Simulation summary

Within HSE06@PBE, Nb2Al2Sr3BaO12 in No. 107 is found to have a calculated VBM–CBM gap of 2.5 eV.
Within HSE06@PBE, a (010)-oriented alpha-bismuth oxide surface in No. 14 (12.1 Å thick film) is found to have a calculated VBM–CBM gap of 3.2 eV. When bulk Bi2O3 (α, monoclinic, P21/c) is measured, the band gap is 2.8 eV.
A sheet of Hf2Se3S in Cm (2 layers) was studied in PBE0@PBE, where its calculated VBM–CBM gap equals 1.9 eV. Experiment gives bulk Hf2Se3S (alloy, P-3m1) a band gap of 1.35 eV (300 K, optical absorption edge).
Within PBEsol+D3, a (110)-oriented ordered chalcopyrite zinc tin phosphide surface (4.0 Å thick film) is found to have a calculated VBM–CBM gap of 1.1 eV. As measured, bulk ZnSnP2 (I-42d) has a band gap of 1.45 eV (298 K).
Within HSE06@PBE, rock-salt magnesium selenide is found to have a calculated VBM–CBM gap of 2.7 eV. In experiments on MgSe (zinc blende, F-43m), the band gap is 4.05 eV (300 K).
The (0001) surface of beta-Si3N4 in P63/m (7.3 Å film) was studied in DFT-PBEsol, where its calculated VBM–CBM gap equals 1.9 eV. Experiment gives bulk Si3N4 (amorphous) a band gap of 5.0 eV (stoichiometric).
A free-standing 2D crystal of boron nitride in No. 187 (4-layer) was studied in DFT-PBEsol, where its calculated VBM–CBM gap equals 4.2 eV. In the lab, BN (P-6m2) shows an optical gap of 6.15 eV (nanostructure, 1 layer, 4 K, deep-UV reflectance contrast).
SnMg2SiN4 in No. 6 was studied in DFT-HSE06, where its calculated VBM–CBM gap equals 1.4 eV.
A free-standing 2D crystal of Ta4SeS in No. 99 (1L) was studied in DFT (LDA), where its calculated VBM–CBM gap equals 0.0 eV.
Within DFT-PBE, ZrPbS3 in No. 8 is found to have a calculated VBM–CBM gap of 0.0 eV.
A free-standing 2D crystal of MoW2S6 in No. 8 (3-layer) was studied in HSE06@PBE, where its calculated VBM–CBM gap equals 1.7 eV.
Within HSE06@PBE, a (001) thin film of magnesium metasilicate (with a thickness of about 7 Å) is found to have a calculated VBM–CBM gap of 5.0 eV.
a (100)-oriented ScYN2 surface in No. 129 (5.0 Å thick film) was studied in DFT-r2SCAN, where its calculated VBM–CBM gap equals 0.0 eV.
Within DFT-HSE06, a (010) film of Y3Sc2InN6 (about 7 Å thick ({110} on the underlying tetragonal axes), with Ga for the outermost Y) (remark: doubtful: the step to a band edge, which was taken from another method's bands, may not hold here) is found to have a calculated VBM–CBM gap of 0.0 eV.
A (110) thin film of PtCo (approx. thickness 11 Å, Si instead of the outermost Pt) was studied in WC, where its calculated VBM–CBM gap equals 0.0 eV.
Within DFT (LDA), Hg3B2O6 in R-3c (remark: doubtful: it relaxed to a cell whose proportions differ from the given one's by over 8%) is found to have a calculated VBM–CBM gap of 2.1 eV.